Calculated properties

MACE-MPA-0 (machine-learned potential) predicts that NbN (Fm-3m) has a volume per atom of 11.0 Å3/atom. When it is measured, the volume is 10.50 Å³/atom (diffraction).
DFT-PBE gives Al3YO6 (C2/m) a formation energy of -3.07 eV atom⁻¹.
DFT-PBE predicts that Zn3Na2GeAs4 (C222) has a formation energy of -0.19 eV atom⁻¹.
DFT-r2SCAN predicts that MoTi3Si4 (Pm) (remark: doubtful: it includes the strain energy of another functional's geometry) has a formation energy of -0.66 eV atom⁻¹.
DFT-PBE gives Mn2IrBa3O9 (R3m) a maximum site-projected spin moment of 2.501 μ_B.
DFT-PBEsol predicts that an ultrathin sheet of CuCl2 has a N(E) within ~0.2 eV of E_F of 0.968 states/eV per atom and a maximum site-projected spin moment of 0.000 μ_B.
DFT-HSE06 gives an ultrathin sheet of MnI2 (on the lattice of CrI2) an IP of 6.28 eV.
DFT-PBE predicts that Sn2Ge5Si (R3m) (remark: doubtful) has a N(E) within ~0.2 eV of E_F of 0.062 states/eV per atom.
DFT-PBE gives MnCr4B2As (I4/mcm) a total magnetic moment per atom of 0.00 μ_B/atom.
AM05 predicts that WS3 (P4/nmm) (remark: doubtful: it relaxed to a cell whose proportions differ from the given one's by over 8%) has a volume per atom of 28.7 Å3/atom.
DFT-PBEsol predicts that ordered PbS0.4Se0.6 (R-3m) has a volume per atom of 27.8 Å3/atom.
PET-OMat-S (machine-learned potential) gives PdCo2Fe (P-6m2) a K_0 of 159 GPa.
DFT-PBE gives Co3HfP2 (P6/mmm) (remark: doubtful) a total magnetic moment per atom of 0.19 μ_B/atom.
PW91 gives ordered PtPdGe0.5Si1.5 (Pm) (remark: doubtful: it includes the strain energy of another functional's geometry) a formation energy of -0.54 eV atom⁻¹.
PBE+D3 gives Cs2FCl (R-3m) (+2.4% biaxial strain in the (0001) plane, other dimensions held) a calculated bandgap energy of 4.72 eV.
DFT-PBE gives MoSnS4 (Cmmm) a N(E) within ~0.2 eV of E_F of 0.509 states/eV per atom.
PBE0 gives ordered SnSe0.5Te0.5 (Amm2) (+1.5% biaxial strain in the (001) plane) (remark: doubtful) a calculated minimum vertical band gap of 1.265 eV.
DFT-HSE06 gives an ultrathin sheet of Nb2BiInS4Se4 a calculated minimum vertical band gap of 1.017 eV.
MACE-MPA-0 (machine-learned potential) predicts that Zr2SnSrO6 (P4/mmm) has a volume per atom of 14.7 Å3/atom.
DFT-PBE gives ordered ScIn0.5Ga0.5Se3 (R3) (remark: doubtful) a harmonic average of the effective mass of holes over crystal directions of 0.519 mₑ.
rev-vdW-DF2 gives FeRuBi2O6 (Pmm2) (+0.5% biaxial strain in the (100) plane) (remark: doubtful) a longest O–neighbour distance in the first coordination sphere of 2.266 Å and a strain perpendicular to the (100) plane of -0.442 %.
HSE06@PBE predicts that Zn3STe2 (C222) has a calculated bandgap energy of 2.00 eV.
rSCAN gives SnPb2Se3 (I4/mmm) (at 4 GPa) a volume per atom of 26.7 Å3/atom.
RPBE gives CuIr (R-3m) (started as C2/m) a calculated bandgap energy of 0.00 eV.
rev-vdW-DF2 gives CdCuH2F2 (Cmmm) a formation energy of -0.76 eV atom⁻¹.
HSE06@PBE gives GeZrO4 (P21/c) a calculated bandgap energy of 4.11 eV.
DFT-PBE predicts that ordered Hg0.25Zn0.75S (P3m1) (remark: without LO-TO splitting) has a highest phonon wavenumber at q = 0 (without LO–TO splitting) of 321 cm⁻¹.
GFN1-xTB (tight binding) predicts that Al4As3P (P-43m) has a volume per atom of 21.5 Å3/atom.
DFT (LDA) predicts that rutile PtO2 has a N(E) within ~0.2 eV of E_F of 0.504 states/eV per atom.
DFT-PBEsol predicts that W2Si3C5 (I-4m2) (-3% biaxial strain in the (001) plane) (remark: doubtful: the average over energy may be far from the value at the Fermi level itself, and can even change the other way) has a N(E) within ~0.2 eV of E_F of 0.396 states/eV per atom.
DFT-PBEsol gives ordered RbGeCl1.5Br1.5 (P-4m2) a harmonic average of the effective mass of holes over crystal directions of 0.035 mₑ.
HSE06@PBE predicts that ordered Mg0.5Zn0.5Cl2 (C2/m) (+0.8% biaxial strain in the (100) plane) has a calculated minimum vertical band gap of 5.798 eV.